{"formula": "InN", "sg": "P-6m2", "xc": "GFN1-xTB (tight binding)", "volume [Å³ per atom]": 15.2, "experimental value": "InN (P63mc): volume 15.39 Å³/atom (diffraction)"}
{"formula": "TiSTe", "sg": "P3m1", "xc": "rVV10", "volume [Å³ per atom]": 23.9}
{"formula": "KY3S3TeSe", "sg": "P-6", "xc": "PBEsol", "volume [Å³ per atom]": 39.2}
{"formula": "Ga2AsP", "sg": "P3m1", "xc": "PET-MAD-S 1.6 (machine-learned potential)", "volume [Å³ per atom]": 21.5}
{"formula": "NbSiC2", "sg": "P-4m2", "xc": "r2SCAN", "volume [Å³ per atom]": 12.4}
{"formula": "Ga2Al2AsP3", "sg": "Fmm2", "xc": "PET-OMat-S (machine-learned potential)", "volume [Å³ per atom]": 21.5}
{"formula": "ZnPbO3", "sg": "C2/m", "xc": "MACE-MPA-0+D3(BJ) (machine-learned potential)", "volume [Å³ per atom]": 13.9}
{"formula": "AuCdSb", "sg": "F-43m", "case": "+2.4% uniaxial strain along [001]", "xc": "PET-OMat-S (machine-learned potential)", "volume [Å³ per atom]": 25.1}
{"formula": "GdNiGeSi2", "sg": "P2/m", "xc": "PBE+U", "volume [Å³ per atom]": 17.2}
{"formula": "Ni2TeCS2", "sg": "P21", "case": "+1% (001) biaxial strain", "xc": "PET-OMat-S (machine-learned potential)", "volume [Å³ per atom]": 15.9}
{"formula": "wurtzite CdS", "sg": "P63mc", "xc": "LDA", "volume [Å³ per atom]": 24.4, "experimental value": "volume 25.12 Å³/atom (diffraction)"}
{"formula": "Ba2YInSe5", "sg": "Cmc21", "case": "+4.5% (001) biaxial strain", "xc": "PBEsol", "volume [Å³ per atom]": 30.4, "experimental value": "unstrained Ba2YInSe5 (Cmc21): volume 29.37 Å³/atom (153 K, diffraction)"}